Computed values

PX-phase PbTiO3
functional: DFT-PBE
a-axis lattice constant: 12.70 Å
c: 3.794 Å
calculated density: 6.584 g cm⁻³
mean nearest-neighbour distance: 1.928 Å
minimum distance from Pb to any other atom: 2.256 Å
lab value: a = 12.385, c = 3.82 Å (293 K, synchrotron powder diffraction); PbTiO3 (P4mm): density = 7.9 g/cm³ (single crystal)

Ta3Si3C5 in Cm, no. 8, +3% biaxial strain in the (001) plane
functional: DFT-PBEsol
a-axis lattice constant: 4.671 Å
lattice constant b: 10.32 Å
c: 5.431 Å
calculated density: 9.476 g cm⁻³
mean nearest-neighbour distance: 1.942 Å
distance from silicon to the closest atom in its first coordination shell: 1.829 Å

ordered Hf0.75Ti0.25N in P21/m, no. 11, -1.2% biaxial strain in the (100) plane
functional: DFT-PBEsol
a-axis lattice constant: 6.313 Å
lattice constant b: 3.102 Å
c: 8.767 Å
calculated density: 12.37 g cm⁻³
mean nearest-neighbour distance: 2.161 Å
distance from titanium to the closest atom in its first coordination shell: 2.109 Å

Li9Ge4 in P63/mmc, +2.4% uniaxial strain along [0001]
functional: DFT-PBE
a-axis lattice constant: 4.478 Å
c: 24.37 Å
calculated density: 2.770 g cm⁻³
mean nearest-neighbour distance: 2.641 Å
distance from germanium to the closest atom in its first coordination shell: 2.443 Å
longest Ge–neighbour distance in the first coordination sphere: 3.224 Å
lab value: unstrained Li9Ge4 (Cmcm): density = 2.62 g/cm³ (directly measured, not X-ray density)

Ca2MgH4P2O10 in P-1, no. 2
functional: DFT-PBEsol
a-axis lattice constant: 5.442 Å
lattice constant b: 5.704 Å
c: 6.782 Å
calculated density: 2.983 g cm⁻³
mean nearest-neighbour distance: 1.485 Å
lab value: a = 5.734, b = 6.78, c = 5.441 Å (single crystal, single-crystal diffractometry, on the paper's own axes), density = 2.955 g/cm³ (collinsite, single crystal, calculated from X-ray cell)

Ti3V2CN4 in R3m, at 9 GPa
functional: DFT-PBEsol
a-axis lattice constant: 2.919 Å
c: 35.75 Å
calculated density: 5.919 g cm⁻³
mean nearest-neighbour distance: 2.053 Å
distance from nitrogen to the closest atom in its first coordination shell: 2.034 Å
longest N–neighbour distance in the first coordination sphere: 2.092 Å

4H-Au in P63/mmc, -0.75% uniaxial strain along [0001]
functional: DFT-PBEsol
a-axis lattice constant: 2.898 Å
c: 9.502 Å
calculated density: 18.93 g cm⁻³
mean nearest-neighbour distance: 2.898 Å
distance from gold to the closest atom in its first coordination shell: 2.898 Å
longest Au–neighbour distance in the first coordination sphere: 2.906 Å
lab value: unstrained Au (fc cubic, Fm-3m): density = 19.3 g/cm³ (293 K)

GaB2As3 in Imm2, -0.5% biaxial strain in the (001) plane
functional: DFT-PBE
a-axis lattice constant: 3.571 Å
lattice constant b: 10.78 Å
c: 5.189 Å
calculated density: 5.256 g cm⁻³
mean nearest-neighbour distance: 2.149 Å
distance from boron to the closest atom in its first coordination shell: 2.100 Å

ordered Mg0.25Zn0.75Se in P3m1, no. 156, +1.5% biaxial strain in the (0001) plane
functional: DFT-PBE
a-axis lattice constant: 4.152 Å
c: 13.31 Å
calculated density: 4.484 g cm⁻³
mean nearest-neighbour distance: 2.500 Å
distance from selenium to the closest atom in its first coordination shell: 2.482 Å
longest Se–neighbour distance in the first coordination sphere: 2.604 Å

RuB2 in Pmmn, -2.4% uniaxial strain along [100]
functional: DFT-PBEsol
a-axis lattice constant: 2.781 Å
lattice constant b: 4.661 Å
c: 4.034 Å
calculated density: 7.791 g cm⁻³
mean nearest-neighbour distance: 1.921 Å
distance from boron to the closest atom in its first coordination shell: 1.801 Å
lab value: RuB2 (Pmmn): a = 2.867 Å (Quoted from Roof and Kempter, on the paper's own axes); unstrained RuB2 (Pmmn): density = 7.567 g/cm³ (X-ray)

W2Re in Fmmm, no. 69, -1% biaxial strain in the (001) plane
functional: DFT-PBEsol
a-axis lattice constant: 3.095 Å
lattice constant b: 4.395 Å
c: 13.40 Å
calculated density: 20.19 g cm⁻³
mean nearest-neighbour distance: 2.688 Å
distance from rhenium to the closest atom in its first coordination shell: 2.688 Å

ordered Ba0.5Sr0.5Hf0.5Ti0.5O3 in F-43m, no. 216, at 20 GPa
functional: DFT-PBEsol
a-axis lattice constant: 7.836 Å
calculated density: 7.556 g cm⁻³
mean nearest-neighbour distance: 2.088 Å
distance from hafnium to the closest atom in its first coordination shell: 2.014 Å
longest Hf–neighbour distance in the first coordination sphere: 2.014 Å
(V − V0)/V0: -8.757 %